First-principles data

We ran HSE06 on LiBO2 in Pmc21 and found that its theoretical direct band gap is 8.40 eV. Measurements on LiBO2 (P21/c) find an optical gap of 7.56 eV (vacuum-UV transmission cutoff).
We ran HSE06 on Rb2BaHfSi2O8 in P-3m1 and found that its theoretical direct band gap is 6.06 eV, its D_calc is 5.34 g/cm3 and its decomposition energy (negative if stable) is 64 meV per atom.
When Ta2CoC MAX phase (nonmagnetic calculation) is calculated with r²SCAN, the bulk modulus K is 250 GPa.
When Bi2Sn3I6 in P-3m1 is calculated with r2SCAN+rVV10, the net spin moment is 0.00 μB/atom.
When MnTi6WO16 in Pmmm is calculated with r2SCAN+U, the formation energy from the elements is -3.00 eV/atom.
We ran r²SCAN on RbGaS2 in C2/c and found that its optical dielectric constant calculated with r2SCAN is 3.65.
We ran r²SCAN on Lu3GeB in Pm-3m and found that its bulk modulus K is 76 GPa.
We ran r²SCAN on ZrPd3 in Pm-3m and found that its formation energy from the elements is -0.82 eV/atom. Measurements on ZrPd3 (P63/mmc) find a formation enthalpy of -338 kJ/mol.
When MnFeScO4 in P-4m2 (double counting: following, kelvin: 600) is calculated with PBEsol+DMFT at 600 K, paramagnetic, the PM-state E_gap (DMFT) is 3.2 eV, the DMFT long-time local moment along one axis in the paramagnetic state, maximum over sites is 4.8 Bohr magnetons and the largest equal-time local moment along one axis in DMFT is 4.79 Bohr magnetons.
When chalcostibite copper antimony disulfide is calculated with r2SCANh, the theoretical VBM–CBM gap is 1.55 eV. Experiment gives it a band gap of 1.5 eV (direct, p-type).
When copper tantalum telluride in P-43m is calculated with r2SCAN+D3, the net spin moment is 0.00 μB/atom.
When γ-indium(III) selenide is calculated with DD-r2SCANH with spin-orbit coupling, the difference between the lowest direct and fundamental band gaps (E_dir − E_g) in DD-r2SCANH is 0.00 eV.
We ran PBE on sodium sulfate (V) and found that its formation energy from the elements is -1.80 eV/atom. Experiment gives it a formation enthalpy of -1387.1 kJ/mol (298.15 K).
We ran r²SCAN on ScMoB4 in Cmcm and found that its D_calc is 5.60 g/cm3, its decomposition energy (negative if stable) is 33 meV per atom, its atomization energy per atom is 6.48 eV/atom and its electronic density of states at the Fermi level N(E_F) is 0.28 per eV per atom.
We ran PBE on TlBiP2S6 in P21 and found that its theoretical VBM–CBM gap is 2.03 eV. In experiments on it, the band gap is 1.81 eV (optical).
When Cs2GeI4Br2 in I4/mmm is calculated with HSE06, the theoretical VBM–CBM gap is 0.29 eV.